According to SevenNet-0 (machine-learned potential), BaMgAu [P-62m] (+1.5% uniaxial strain along [11-20]) has an E$_{strain}$ of 0.242 meV per atom and a uniaxial normal stress (compression negative) of 0.158 GPa. At the PBEsol level, ordered Mg$_{0.5}$Cd$_{0.25}$Zn$_{0.25}$S [No. 156] shows an enthalpy of formation of -1.05 eV per atom. At the r2SCAN level, Al$_3$Cu$_4$ [No. 146] shows an enthalpy of formation of -0.15 eV per atom. At the MACE-MPA-0 (machine-learned potential) level, FePt2Zn [P4/mmm] shows an elastic stiffness coefficient c$_{44}$ of 91.68 GPa, a VRH Poisson's ratio of 0.321, a longitudinal acoustic velocity (polycrystalline average) of 4.482 km/s, a transverse acoustic velocity v$_T$ in polycrystalline form of 2.301 km/s and a Debye temperature from elastic constants of 315.8 K. At the HSE06 level, chalcopyrite CdSnP2 [I-42d] (+3% biaxial strain in the (001) plane) shows a cell volume per atom of 26.1 Å³ per atom. At the revTPSS level, rock-salt InN [Fm-3m] shows a density of electronic states g(E) within roughly 0.2 eV on either side of the Fermi level of 0.040 states/eV per atom. At the r2SCAN level, M'-type TaLuO$_4$ shows a median optical transition energy of 9.289 eV. In experiments on unstrained C2H7N3O2 (P-1), the volume is 7.98 Å³/atom (293 K, diffraction). According to r²SCAN+D3(BJ), C$_2$H$_7$N$_3$O$_2$ [No. 2] (+2.4% equibiaxial strain in (010)) has a cell volume per atom of 7.8 Å³ per atom. At the TASK level, Rh4InAl3 [P4/mmm] (-3% biaxial strain in the (001) plane, other dimensions held) shows a density of electronic states g(E) within roughly 0.2 eV on either side of the Fermi level of 0.253 states/eV per atom. According to PET-OMat-S (machine-learned potential), Pb$_3$Sn$_3$S$_2$Te$_4$ [No. 6] (uniaxially strained by +0.5% along [100]) has an E$_{strain}$ of 0.075 meV per atom and a uniaxial normal stress (compression negative) of 0.148 GPa. At the PBEsol level, Zn$_2$Pd$_3$NiCa$_4$ [No. 5] shows a density of electronic states g(E) within roughly 0.2 eV on either side of the Fermi level of 0.431 states/eV per atom, an arithmetic mean of the Voigt and Reuss shear moduli of 29.58 GPa, an E$_{VRH}$ of 77.79 GPa, a VRH Poisson's ratio of 0.315, a longitudinal acoustic velocity (polycrystalline average) of 4.455 km/s and a transverse acoustic velocity v$_T$ in polycrystalline form of 2.316 km/s. According to LDA, Ga$_3$Cu$_4$MgCa$_2$ [No. 115] (remark: doubtful: it includes the strain energy of another functional's geometry) has an enthalpy of formation of -0.26 eV per atom.